First-principles data

Formula	Space group	System	Functional	Remark	Result	experiment
V3Nb2Cr2	C2/m	-	MACE-MPA-0 (machine-learned potential)	-	shear modulus (Hill average) 41.27 GPa; Young's modulus (Hill average) 115.6 GPa; highest zone-centre vibration of the computed cell 281.3 cm⁻¹; Poisson's ratio (Hill average) 0.401; longitudinal speed of sound in a polycrystal 5.830 km/s; transverse speed of sound in a polycrystal 2.370 km/s	-
chalcopyrite BeGeAs2	-	(1 1 0) surface, d_slab = 3.8 Å	DFT (r2SCAN)	-	electron affinity 4.39 eV	-
KF	#221	(1 1 0) surface, d_slab = 11.2 Å	LAK	-	electron affinity 0.39 eV	-
Y6Sc6ON11	P1	far pair	hybrid DFT (HSE06)	doubtful: it includes the strain energy of another functional's geometry	interaction energy of the pair (negative for attraction) 0.102 eV	-
HfZrCS	R3m	neutral S interstitial, 28-atom cell	HISS+SOC	-	density of states within about 0.4 eV of the Fermi level 0.156 states/eV per atom	-
MnPt2Al	#123	(1 1 0) surface, d_slab = 4.0 Å	hybrid DFT (HSE06)	not the ground state; doubtful: it includes the strain energy of another functional's geometry	surface energy 1.67 J/m2	-
HgZn2O3	#43	(0 1 0) surface, d_slab = 10.2 Å	DFT (r2SCAN)	-	ionization potential 5.81 eV	-
BaPdInSn2	#107	-	DFT (LDA)	doubtful: it includes the strain energy of another functional's geometry	formation energy -0.66 eV/atom	-
Ti4GeN3	P63/mmc	-	DFT (PBEsol)	-	density of states within about 0.4 eV of the Fermi level 0.452 states/eV per atom	-
NbCo6Al5	Cmmm	(010) surface, 12.2 Å film	SevenNet-l3i5 (machine-learned potential)	-	surface energy 1.80 J/m2	-
PdPb2	#140	-	hybrid DFT (HSE06)	-	elastic constant C33 116.2 GPa; elastic constant C44 15.15 GPa; Poisson's ratio (Hill average) 0.364; longitudinal speed of sound in a polycrystal 2.888 km/s; transverse speed of sound in a polycrystal 1.337 km/s; elastic Debye temperature 156.6 K	Debye temperature 152 K (calorimetric, low-temperature specific heat)
CsGdTe4	P4/nbm	neutral Gd vacancy, 24-atom cell, from the pure elements	SevenNet-0 (machine-learned potential)	-	formation energy 3.96 eV	-
Mg4HfAg5	#123	-	DFT (PBEsol)	-	volume 17.9 Å³/atom	-
HfTi3Mn2	#123	(1 0 1) surface, d_slab = 8.6 Å	rMS-RPBEl	doubtful: it includes the strain energy of another functional's geometry	surface energy 1.83 J/m2	-
Zr2Pt3Si4	#64	(1 1 0) surface, d_slab = 7.6 Å	hybrid DFT (HSE06)	-	work function 4.55 eV	-
SrZnGa	P63/mmc	Cd substituting for Zn, 1 in 8	DFT (r2SCAN)	-	density of states within about 0.4 eV of the Fermi level 0.622 states/eV per atom	-